Computed values

Hf14Al28C35O (R3), no spin / DFT (r2SCAN) / theoretical density: 6.75 g/cc / E$_{coh}$: 6.42 eV per atom / electronic DOS g(E$_F$): 0.094 per eV per atom
RuCr$_7$Nd$_8$O$_{24}$ (P$\bar{1}$, no. 2) / r2SCAN+U / theoretical density: 7.13 g/cc / energy above the convex hull of competing phases: 14 meV/atom
AuCu$_7$P$_8$N$_{16}$ (I$\bar{4}$, no. 82) / B3LYP / formation energy: -0.06 eV per atom
BiPt$_2$La$_4$ (I$\bar{4}$2d, no. 122) / DFT (r2SCAN) / bulk modulus K: 32 GPa
Li$_5$SbO$_5$ (C2/m, no. 12), gap: HSE06 / the Bethe-Salpeter equation (on r2SCAN's bands) / BSE-calculated electron–hole binding energy of the lowest-lying spin-singlet exciton: 0.954 eV / energy offset ΔE of the lowest optically bright exciton from the lowest singlet state: 189 meV / energy difference ΔE between the first non-dark singlet state and the lowest singlet state: 189 meV / total oscillator strength of the lowest bright exciton: 0.26 per nm³ / lowest bright exciton oscillator strength for optimally polarised light: 0.8 per nm³ / E(S$_1$) − E(T$_1$): 212.6 meV
Ba4Ir2O9 (P321) / DFT (r2SCAN) / shear modulus μ: 34 GPa / Young's modulus of elasticity: 90 GPa
ZnCa$_2$AsN (P2$_1$/m, no. 11) / hybrid DFT (HSE06) / calculated smallest direct band-gap energy E$_g$,dir: 1.72 eV
BiZr4Te3 (P-6m2), (11-22) surface / r2SCAN+D4 / work function Φ: 3.67 eV
α-lithium praseodymium double tungstate / hybrid DFT (HSE06) (remark: 4f levels left out) / calculated smallest direct band-gap energy E$_g$,dir: 5.14 eV
chalcopyrite silver aluminium diselenide, (101) facet / HSE06, as a correction to r2SCAN+rVV10 / IP_HSE06: 6.29 eV / HSE06 electron affinity of the most stable surface: 3.95 eV
Ta$_3$HfC$_2$ (P$\bar{3}$m1, no. 164), face: (0 0 1), rich: C / DFT (r2SCAN) / surface energy of the most stable (001) termination in the C-rich limit: 2.33 J/m^2 / work function of the most stable (001) termination in the C-rich limit: 4.68 eV
ZnBeGe2N4 (I-4) / HSE06 with spin-orbit coupling where it matters, averaged at 300 K, over all directions / average effective mass of holes with the HSE06 hybrid functional: 0.86 mₑ
MgSnP2 (I-42d) / r2SCAN+rVV10 / calculated band gap E$_g$: 1.78 eV
BaTe$_3$ (barium tritelluride) (P$\bar{4}$2$_1$m, no. 113), gap: HSE06, wavelength: 589, thickness: 500 / r2SCAN with independent particles and HSE06's gap, where absorption reaches 1 per μm (remark: by direct transitions alone, 0.21 eV above the indirect gap) / absorption onset (α = 1 μm⁻¹): 1.73 eV
AlGd$_3$O$_6$ (Cmc2$_1$, no. 36), (110) facet / band alignment (HSE06, as a correction to r2SCAN) / E$_{CBM}$ − E$_{CBM}$(InP) at the HSE06 level: 4.06 eV / HSE06 valence band offset (hole barrier) from InP: 0.40 eV / limiting energy barrier from InP at the lowest-energy facet with the HSE06 hybrid functional: 0.40 eV
double perovskite MoMnBa$_2$O$_6$ / r2SCAN+U / maximum local moment m$_{max}$: 4.22 Bohr magnetons / magnetization: 0.00 T / E(lowest non-FM order) − E(FM): -12 meV per magnetic atom [observed: ordered moment = 3.87 μB (for Mn, 1.5 K, neutron powder diffraction)]
GaInZn$_3$O$_6$ (R3m, no. 160) / DFT (r2SCAN) / formation energy: -1.79 eV per atom
MgTa2O6 (P321) / DFT (r2SCAN) / total magnetic moment per atom: 0.00 μ_B/atom
Cr3MnGa2 (P4mm) / DFT (r2SCAN) / formation energy: -0.09 eV per atom
SnTl$_2$O$_3$ (Pnma, no. 62), neutral O vacancy defect / hybrid DFT (HSE06) / change in net magnetic moment per vacancy: 0.00 Bohr magnetons
SnIn$_4$Te$_7$ (Pmn2$_1$, no. 31) / r2SCAN+rVV10 / shear modulus μ: 9 GPa / Young's modulus of elasticity: 23 GPa
SnCd$_2$SiP$_4$ (I$\bar{4}$, no. 82), Cd-site Au / r2SCAN, against HSE06's band edges / donor depth below E$_c$: 1.58 eV / acceptor transition level relative to the valence band maximum: 0.83 eV / energy separation between the deepest defect level and the nearest band edge: 0.83 eV
pyrite-type magnesium dioxide / hybrid DFT (HSE06) / calculated smallest direct band-gap energy E$_g$,dir: 6.48 eV [observed: MgO2 (Pa-3): optical gap = 4.41 eV (nanostructure, UV-Vis absorption)]
InO (indium(II) oxide) (I4/mmm, no. 139) / the study of doping limits (r2SCAN, against HSE06's band edges) / E$_C$ − E$_F$ at the n-type doping limit: -1.48 eV / VBM-referenced Fermi energy at the hole-doping limit: 0.68 eV
Zn$_4$Si$_2$O$_7$(OH)$_2$·H$_2$O (Imm2, no. 44), (110) facet / DFT (r2SCAN) / E$_{surf}$: 0.55 J/m^2
Ba2YGaTe5 (Cmc21) / r2SCAN+rVV10 / shear modulus μ: 17 GPa / Young's modulus of elasticity: 44 GPa
Y2PI2 (R-3m) / r2SCAN+D4 / bulk modulus K: 28 GPa
Ga$_4$CdP$_4$S (R3m, no. 160) / r2SCAN+rVV10 / theoretical density: 4.35 g/cc / energy above the convex hull of competing phases: 20 meV/atom / E$_{coh}$: 3.62 eV per atom
GaZnPS (Pmm2, no. 25) / HSE06+D3 / formation energy: -0.64 eV per atom
Ga$_3$Sc$_4$Si (Pmm2, no. 25) / DFT (r2SCAN) / volume: 19.4 Å³/atom
CeSi (cerium monosilicide) (Pnma, no. 62) / DFT (r2SCAN) (remark: the magnetic order is undecided) / maximum local moment m$_{max}$: 1.09 Bohr magnetons / magnetization: 0.35 T / absolute spin polarisation at the Fermi level: 16 % / E(lowest non-FM order) − E(FM): -2 meV per magnetic atom [observed: saturation moment per atom = 0.875 μB (orthorhombic FeB-type, single crystal)]
MnAl2Si (P63/mmc), (10-12) surface / DFT (r2SCAN) / E$_{surf}$: 1.50 J/m^2